Calculated properties

According to r2SCAN+D3(BJ), C24H16F4I2N2 (space group P-1) (-1.2% uniaxial strain along [010]) (remark: doubtful: the cells may differ in a second way, such as a distortion that only some of them made, so their differences needn't come from the stated change) has an effective mass of electrons of 4.29 m0.

According to PET-OMAD-S (machine-learned potential), Al<sub>2</sub>In<sub>2</sub>N<sub>5</sub>Sc (space group R3m, no. 160) has a ΔH<sub>f</sub> of -0.84 eV per atom.

According to PBEsol+D3(BJ), ClEuF (space group P4/nmm, no. 129) (+2% uniaxial strain along [001]) has a net magnetization of 2.33 Bohr magnetons per atom.

At the DFT (LDA) level, C<sub>8</sub>H<sub>18</sub>N<sub>2</sub>Te<sub>4</sub> (space group C2/m, no. 12) shows a theoretical bandgap energy of 0.67 eV.

At the DFT (r2SCAN) level, AuRuTi<sub>4</sub> (space group P4/mmm, no. 123) (+1.2% uniaxial strain along [001]) (remark: doubtful) shows a strain energy per atom of 0.677 meV per atom.

At the HSE12 level, FHg (space group I4/mmm, no. 139) shows a theoretical bandgap energy of 2.13 eV.

According to DFT (r2SCAN), CoCu<sub>6</sub>Ni (space group P-6m2, no. 187) (remark: doubtful: it includes the strain energy of another functional's geometry) has a ΔH<sub>f</sub> of 0.06 eV per atom.

At the hybrid DFT (HSE06) level, Co<sub>2</sub>MnNi<sub>6</sub> (space group C2/m, no. 12) shows a theoretical bandgap energy of 0.00 eV.

In the lab, C5H8N4O4 (Cc) at ambient pressure shows a volume of 9.37 Å³/atom (100 K, diffraction). According to HSE06+D3(BJ), C<sub>5</sub>H<sub>8</sub>N<sub>4</sub>O<sub>4</sub> (space group Cc, no. 9) (at 4 GPa) has a mean atomic volume of 8.0 A^3/atom.

According to DFT (LDA), Hf<sub>2</sub>PtV (space group P4/mmm, no. 123) has a density of electronic states g(E) within roughly 0.2 eV on either side of the Fermi level of 0.950 states/eV per atom and a mean Fermi velocity ⟨v<sub>F</sub>⟩ of 3.736 10⁵ m/s.

According to SevenNet-0 (machine-learned potential), LaPd<sub>4</sub>Zn (space group P-6m2, no. 187) has a ΔH<sub>f</sub> of -0.63 eV per atom.

According to TPSSh, Ag<sub>2</sub>As<sub>4</sub>Mg<sub>2</sub>Sr<sub>3</sub> (space group P-3m1, no. 164) has a theoretical bandgap energy of 0.67 eV.

At the hybrid DFT (HSE06) level, ZrTi3Ni4In2Sb2 (space group C2) shows a theoretical direct gap E<sub>g</sub>,dir of 0.575 eV and a directional harmonic mean hole mass ⟨1/m<sub>h</sub>*⟩⁻¹ of 0.740 m0.

At the rev-vdW-DF2 level, ordered BBr<sub>1.5</sub>I<sub>1.5</sub> (space group Pm, no. 6) shows a mean atomic volume of 34.5 A^3/atom.

At the hybrid DFT (HSE06) level, C<sub>4</sub>CoHgN<sub>4</sub>Se<sub>4</sub> (space group I-4, no. 82) shows a net magnetization of 0.21 Bohr magnetons per atom.

At the r2SCAN+rVV10 level, As<sub>8</sub>Te<sub>3</sub> (space group R-3m, no. 166) (remark: doubtful: the k-mesh, or the interpolation on it, may be too coarse) shows a density of electronic states g(E) within roughly 0.4 eV on either side of the Fermi level of 0.181 states/eV per atom.

At the hybrid DFT (HSE06) level, CaO<sub>3</sub>Sb (space group R-3, no. 148) (+1.5% shear strain between [11-20] and [0001]) (remark: doubtful: the result may have an error that comes from the set-up or the analysis) shows an E<sub>onset</sub> (α = 10 μm⁻¹) of 3.191 eV.

According to EAM (force field), Au<sub>5</sub>Co (space group P4/mmm, no. 123) (remark: without LO-TO splitting) has a top zone-centre optical mode of 202 1/cm.

At the DFT (r2SCAN) level, Rh4CuNiAl6 (space group C2/m) shows a cell length a of 8.407 Å, a length of lattice vector b of 5.884 Å, a lattice parameter c of 6.754 Å, a mass density of 7.409 g cm⁻³, an average nearest-neighbor distance ⟨d<sub>NN</sub>⟩ of 2.546 Å and a conventional unit cell angle β of 111.0 degrees.

At the rVV10 level, C<sub>6</sub>H<sub>2</sub>B<sub>2</sub>Cl<sub>2</sub>O<sub>4</sub> (space group P-1, no. 2) (remark: doubtful) shows a directional harmonic mean hole mass ⟨1/m<sub>h</sub>*⟩⁻¹ of 1.898 m0.

At the BLYP level, Sr2CdZnO2S2 (space group P3m1) shows a mean atomic volume of 21.7 A^3/atom.

At the PET-OMAD-S+D3(BJ) (machine-learned potential) level, a sheet of WMoS3Te (+0.8% biaxial strain in its plane) shows a strain energy per atom of 1.798 meV per atom and a mean in-plane 2D stress (positive = tensile) of 1.216 N/m.

According to DFT (r2SCAN), L12 AgCu<sub>3</sub> has a Voigt–Reuss–Hill shear modulus of 47.64 GPa, a Young's modulus E in the Hill approximation of 128.6 GPa, a C11 of 176.2 GPa, a C12 of 126.0 GPa, a C44 of 73.12 GPa and a Poisson's ratio (Hill) of 0.350.

According to PBEsol+DMFT, AsLiNi (space group F-43m, no. 216) has a theoretical bandgap energy of 0.00 eV.

According to OFR2, Ca<sub>2</sub>HfIr<sub>4</sub>Ti<sub>3</sub> (space group C222, no. 21) (remark: doubtful: it includes the strain energy of another functional's geometry) has a ΔH<sub>f</sub> of -0.76 eV per atom.

At the PET-OMat-S (machine-learned potential) level, Cu<sub>4</sub>FeNi<sub>4</sub> (space group I4/mmm, no. 139) (remark: without LO-TO splitting) shows a top zone-centre optical mode of 251 1/cm.

According to PET-MAD-S 1.6 (machine-learned potential), AgF<sub>6</sub>LuRb<sub>2</sub> (space group Fm-3m, no. 225) has a Voigt–Reuss–Hill shear modulus of 14.06 GPa, a Young's modulus E in the Hill approximation of 38.23 GPa, a C11 of 79.88 GPa, a C12 of 27.91 GPa, a C44 of 9.09 GPa and a Poisson's ratio (Hill) of 0.359.

According to hybrid DFT (HSE06), AsHgP (space group C2, no. 5) (-2.4% uniaxial strain along [010]) has a density of electronic states g(E) within roughly 0.2 eV on either side of the Fermi level of 0.223 states/eV per atom.

According to DFT (r2SCAN), As<sub>4</sub>Be<sub>2</sub>PbSn (space group I-4, no. 82) has a mass density of 5.855 g cm⁻³, an average nearest-neighbor distance ⟨d<sub>NN</sub>⟩ of 2.373 Å, a cell length a of 5.657 Å, a lattice parameter c of 11.41 Å and an As-site bond length averaged over the 2 nearest neighbours of 2.280 Å.

At the DFT (PBEsol) level, AuCaCuLa (space group F-43m, no. 216) shows a density of electronic states g(E) within roughly 0.2 eV on either side of the Fermi level of 0.689 states/eV per atom, a mean Fermi velocity ⟨v<sub>F</sub>⟩ of 4.619 10⁵ m/s, a Voigt–Reuss–Hill shear modulus of 24.50 GPa, a Young's modulus E in the Hill approximation of 65.00 GPa, a C11 of 91.12 GPa and a C12 of 48.21 GPa.

According to DFT (PBEsol), ordered MnS<sub>0.5</sub>Te<sub>0.5</sub> (space group I-42d, no. 122) (remark: not the ground state; without LO-TO splitting) has a top zone-centre optical mode of 302 1/cm.

According to AK13, K<sub>2</sub>O<sub>4</sub>U (space group I4/mmm, no. 139) (+3% biaxial strain in the (100) plane, other dimensions held) has an ε<sub>∞</sub> (isotropic average) of 3.427 and a long-wavelength refractive index n<sub>∞</sub> averaged over polarisation directions of 1.851.